Calculations on marcasite FeS2 in Pnnm with r2SCAN yield a K/G of 1.14, a longitudinal speed of sound of 8.27 km/s, a shear sound velocity of 5.26 km/s, a mean sound velocity vm of 5.78 km/s, a Debye temperature θD of 723 K and a κph,min of 1.8 W m-1 K-1. Measurements on FeS2 (Pa-3) find a transverse speed of sound of 5.01 km/s (from the shear modulus and density). Measurements on FeS2 (phase not stated) find a Debye temperature of 630 K (calorimetric, fit at T near theta/2). Measurements on FeS2 (pyrite, Pa-3) find a longitudinal speed of sound of 8.4 km/s.

Calculations on NaCl-type DyS with r2SCAN (remark: metallic, and in good metals electrons carry most of the heat) yield a K/G of 2.16, a longitudinal speed of sound of 4.70 km/s, a shear sound velocity of 2.51 km/s, a mean sound velocity vm of 2.81 km/s, a Debye temperature θD of 304 K and a κph,min of 0.72 W m-1 K-1.

With r2SCAN, we obtain for CaPtSn3 in I4mm (remark: metallic, and in good metals electrons carry most of the heat) a K/G of 6.64, a longitudinal speed of sound of 3.34 km/s, a shear sound velocity of 1.18 km/s, a mean sound velocity vm of 1.34 km/s, a Debye temperature θD of 136 K and a κph,min of 0.37 W m-1 K-1.

Calculations on Ba2Pd2Zn3 in C2/m with r2SCAN (remark: metallic, and in good metals electrons carry most of the heat) yield a K/G of 2.36, a longitudinal speed of sound of 3.51 km/s, a shear sound velocity of 1.82 km/s, a mean sound velocity vm of 2.04 km/s, a Debye temperature θD of 212 K and a κph,min of 0.48 W m-1 K-1.

With r2SCAN, we obtain for LiLa(CN2)2 in P21/m a K/G of 2.94, a longitudinal speed of sound of 5.70 km/s, a shear sound velocity of 2.76 km/s, a mean sound velocity vm of 3.10 km/s, a Debye temperature θD of 395 K and a κph,min of 1.1 W m-1 K-1.

Calculations on Eu2OsH6 in Fm-3m with r2SCAN yield a K/G of 1.79, a longitudinal speed of sound of 3.59 km/s, a shear sound velocity of 2.03 km/s, a mean sound velocity vm of 2.26 km/s, a Debye temperature θD of 296 K and a κph,min of 0.82 W m-1 K-1.

With r2SCAN, we obtain for Rh4PdPt2 in R-3m (remark: metallic, and in good metals electrons carry most of the heat) a K/G of 2.18, a longitudinal speed of sound of 5.17 km/s, a shear sound velocity of 2.76 km/s, a mean sound velocity vm of 3.09 km/s, a Debye temperature θD of 378 K and a κph,min of 1.0 W m-1 K-1.

Calculations on AuSnF6 in P-1 with r2SCAN+rVV10 yield a K/G of 3.04, a longitudinal speed of sound of 2.89 km/s, a shear sound velocity of 1.38 km/s, a mean sound velocity vm of 1.55 km/s, a Debye temperature θD of 191 K and a κph,min of 0.53 W m-1 K-1.

Calculations on Cr2MnRu in P4mm with r2SCAN (remark: metallic, and in good metals electrons carry most of the heat) yield a K/G of 1.47, a longitudinal speed of sound of 5.66 km/s, a shear sound velocity of 3.38 km/s, a mean sound velocity vm of 3.74 km/s, a Debye temperature θD of 469 K and a κph,min of 1.2 W m-1 K-1.

With r2SCAN, we obtain for Hf4CN2 in C2/m (remark: metallic, and in good metals electrons carry most of the heat) a K/G of 1.62, a longitudinal speed of sound of 5.52 km/s, a shear sound velocity of 3.22 km/s, a mean sound velocity vm of 3.57 km/s, a Debye temperature θD of 445 K and a κph,min of 1.2 W m-1 K-1.

Calculations on Cu3Ag2Zn4 in C2/m with r2SCAN (remark: metallic, and in good metals electrons carry most of the heat) yield a K/G of 4.17, a longitudinal speed of sound of 4.23 km/s, a shear sound velocity of 1.80 km/s, a mean sound velocity vm of 2.04 km/s, a Debye temperature θD of 254 K and a κph,min of 0.76 W m-1 K-1.

With r2SCAN, we obtain for wolframite-type GaNbO4 a K/G of 2.61, a longitudinal speed of sound of 7.40 km/s, a shear sound velocity of 3.73 km/s, a mean sound velocity vm of 4.18 km/s, a Debye temperature θD of 566 K and a κph,min of 1.7 W m-1 K-1.

With r2SCAN, we obtain for SrPt3Au2 in P6/mmm (remark: metallic, and in good metals electrons carry most of the heat) a K/G of 2.52, a longitudinal speed of sound of 3.86 km/s, a shear sound velocity of 1.97 km/s, a mean sound velocity vm of 2.21 km/s, a Debye temperature θD of 244 K and a κph,min of 0.60 W m-1 K-1.

With r2SCAN, we obtain for TiCo8 in I4/mmm (remark: metallic, and in good metals electrons carry most of the heat) a K/G of 2.26, a longitudinal speed of sound of 6.03 km/s, a shear sound velocity of 3.18 km/s, a mean sound velocity vm of 3.56 km/s, a Debye temperature θD of 472 K and a κph,min of 1.4 W m-1 K-1.

Calculations on ZrV3O9 in Cc with r2SCAN+U yield a K/G of 1.46, a longitudinal speed of sound of 4.80 km/s, a shear sound velocity of 2.87 km/s, a mean sound velocity vm of 3.18 km/s, a Debye temperature θD of 368 K and a κph,min of 0.89 W m-1 K-1.

Calculations on CaCuGa4 in Cmcm with r2SCAN (remark: metallic, and in good metals electrons carry most of the heat) yield a K/G of 1.73, a longitudinal speed of sound of 4.52 km/s, a shear sound velocity of 2.58 km/s, a mean sound velocity vm of 2.87 km/s, a Debye temperature θD of 328 K and a κph,min of 0.79 W m-1 K-1.